DFT results

Within LDA (VWN), α-GeTe (R3m) is found to have a theoretical VBM–CBM gap of 0.54 eV. As measured, it has an optical gap of 0.8 eV (crystalline, approximate absorption edge, probably Burstein-shifted above the true gap).

Within PET-MAD-S 1.6+D3(BJ) (machine-learned potential), CaCu2O2 (I4_1/amd) (under 10 GPa) is found to have a volume of 11.6 Å^3/atom.

rock-salt SnSe (Fm-3m) was studied in HSE06 (remark: doubtful: the step to a band edge, which was taken from another method's bands, may not hold here), where its theoretical VBM–CBM gap equals 0.00 eV. As measured, SnSe (orthorhombic Pnma layered) has a band gap of 0.83 eV (295 K, near-infrared absorption spectroscopy).

Within PET-OMat-S (machine-learned potential), CoAuCuIn (F-43m) is found to have a polycrystalline shear modulus in the Voigt-Reuss-Hill approximation of 25.48 GPa, a polycrystalline Young's modulus (Hill) of 71.52 GPa, an elastic constant C11 of 126.2 GPa, an elastic constant C12 of 122.1 GPa, an elastic constant C44 of 75.41 GPa and a Poisson's ratio (Hill) of 0.404.

cubic BaZrO3 (Pm-3m) (started as R3m) was studied in GW (G₀W₀@PBE), where its theoretical minimum direct energy gap equals 4.789 eV. As measured, BaZrO3 (Pm-3m) has a smallest direct gap of 5.3 eV (cubic perovskite, Γ-Γ).

Al2PAs (P3m1) was studied in LDA, where its polycrystalline shear modulus in the Voigt-Reuss-Hill approximation equals 42.23 GPa, its polycrystalline Young's modulus (Hill) equals 108.2 GPa, its elastic constant C11 equals 144.7 GPa, its elastic constant C12 equals 57.72 GPa and its elastic constant C13 equals 42.16 GPa.

NaVSe2 (R-3m) was studied in MACE-MPA-0 (machine-learned potential), where its E_f equals -0.87 eV atom⁻¹.

AsSbSeTe2 (Cm) was studied in PBE+D3(BJ), where its ρ equals 6.450 g/cm³, its avg. NN distance rNN equals 2.848 angstrom, its lattice parameter a equals 19.25 angstrom, its lattice parameter b equals 4.067 angstrom, its c equals 7.041 angstrom and its lattice angle β of the conventional cell equals 97.26 °.

Within r2SCAN, HfSiC2 (P6_3mc) (ε_biax = +1.5% in the (10-10) plane) is found to have a min. optical phonon freq. at Γ (imag. as negative) of 48.93 cm-1, a ⟨ε∞⟩ of 10.92 and an isotropically averaged refractive index n(λ → ∞) of 3.304.

LiI (P63mc) was studied in r2SCAN+D3(BJ), where its K0 equals 17 GPa. When LiI (Fm-3m) is measured, the bulk modulus is 19.2 GPa.

gamma′-Fe4C (Pm-3m) (AFM, alternating (111) planes) was studied in PBE, where its electronic density of states near the Fermi level (within about 0.4 eV) equals 1.250 states/eV per atom, its largest atomic spin magnetic moment equals 2.962 μ_B and its relative energy vs. the run started from ferromagnetic order equals 114.8 meV per Fe atom.

Within HSE06+D3(BJ), GaAl2BN4 (P-6m2) (under 2 GPa) is found to have a theoretical minimum direct energy gap of 3.151 eV.